Computed values

## Na3VO4 [I-42m]
DFT-HSE06 results
calculated minimum direct energy gap: 5.79 eV

## KNbI3Br3 [R3m, rhombohedral]
DFT-HSE06 results
calculated minimum direct energy gap: 1.27 eV

## Rb3Pt2Sc3S10 [Cm]
DFT-HSE06 results
calculated minimum direct energy gap: 2.34 eV

## RbLuO2 [R-3m, rhombohedral]
DFT-HSE06 results
calculated minimum direct energy gap: 5.12 eV
ρ_calc: 7.41 g/cm³
measured: density 7.6 g/cm³

## PdI3Cl [Cc, monoclinic]
DFT-HSE06 results
calculated minimum direct energy gap: 0.65 eV

## LiAg2VO4 [Pmn21]
DFT-HSE06 results
calculated minimum direct energy gap: 3.06 eV

## Li3TaO4 [Pnma, orthorhombic]
DFT-HSE06 results
calculated minimum direct energy gap: 6.67 eV
ρ_calc: 4.72 g/cm³
formation energy ΔE_cp relative to the most competing phases: 31 meV atom⁻¹
measured: Li3TaO4 (alloy, Fm-3m): smallest direct gap 4.95 eV (diffuse reflectance)

## Zn2FeO3 [Cmc21, orthorhombic]
r2SCAN+U results
calculated minimum direct energy gap: 0.31 eV

## Li4CaAs2 [R-3m, rhombohedral]
DFT-HSE06 results
calculated minimum direct energy gap: 2.44 eV

## Na2GeOSe2 [Cmc21, orthorhombic]
r2SCANh results
calculated minimum direct energy gap: 3.24 eV
ρ_calc: 3.53 g/cm³
formation energy ΔE_cp relative to the most competing phases: 21 meV atom⁻¹

## CaCrO4 [I41/amd]
r2SCANh results
calculated minimum direct energy gap: 3.48 eV
ρ_calc: 3.19 g/cm³
measured: density 3.22 g/cm³ (293 K)

## NaVF3 [Pnma, orthorhombic]
r2SCAN+rVV10 results
calculated minimum direct energy gap: 2.08 eV

## Pb2CdI6 [P-3m1, trigonal]
DFT-HSE06 results
calculated minimum direct energy gap: 2.95 eV

## Cr3Si2O7 [P-3m1]
r2SCAN+U results
calculated minimum direct energy gap: 1.29 eV

## Tl4BaSnTe4 [R-3m]
DFT-HSE06 results
calculated minimum direct energy gap: 1.07 eV

## Cs2SrThO4 [P2/m, monoclinic]
DFT-HSE06 results
calculated minimum direct energy gap: 3.70 eV

## TiGeO4 [I41md, tetragonal]
DFT-HSE06 results
calculated minimum direct energy gap: 3.16 eV

## NaOH [Ama2, orthorhombic]
DFT-HSE06 results
calculated minimum direct energy gap: 5.69 eV

## FeCl2·2H2O [C2/m, monoclinic]
r2SCAN+rVV10 results
calculated minimum direct energy gap: 1.05 eV

## AgScSe2 [R-3m, rhombohedral]
DFT-HSE06 results
calculated minimum direct energy gap: 2.16 eV

## Sr2Bi2O2Te3 [C2/m, monoclinic]
DFT-PBE results
calculated minimum direct energy gap: 1.24 eV

## NaAgLuF5 [C2221, orthorhombic]
DFT-r2SCAN results
calculated minimum direct energy gap: 3.01 eV

## Ba3TaO4(AsO4) [R3m]
DFT-HSE06 results
calculated minimum direct energy gap: 6.24 eV

## Rb2PdS6 [I4/m, tetragonal]
DFT-HSE06 results
calculated minimum direct energy gap: 2.32 eV

## KPrZr2F12 [R-3m, rhombohedral]
DFT-PBE results
remark: 4f levels left out
calculated minimum direct energy gap: 6.73 eV

## CsGaI4 [F-43m]
DFT-HSE06 results
calculated minimum direct energy gap: 2.93 eV

## RbLaHf2O6 [P4/mmm, tetragonal]
DFT-HSE06 results
calculated minimum direct energy gap: 5.14 eV

## Sr2CmTaO6 [Pc, monoclinic]
DFT-HSE06 results
calculated minimum direct energy gap: 5.64 eV

## Rb3Mg2PbBi3 [Pmmn, orthorhombic]
DFT-HSE06 results
calculated minimum direct energy gap: 0.93 eV

## 2H-MoS2 [P63/mmc]
DFT-HSE06 results
calculated minimum direct energy gap: 2.08 eV

## Pd3BrCl5 [P-1, triclinic]
DFT-HSE06 results
calculated minimum direct energy gap: 2.14 eV

## LiInS2 [Cm, monoclinic]
r2SCANh results
calculated minimum direct energy gap: 2.61 eV
ρ_calc: 3.40 g/cm³
measured: LiInS2 (Pna21): density 3.44 g/cm³ (single crystal, annealed, rose-coloured); LiInS2 (orthorhombic wurtzite-type (beta-NaFeO2 type), Pna21): band gap 3.72 eV (single crystal, 80 K, optical absorption edge)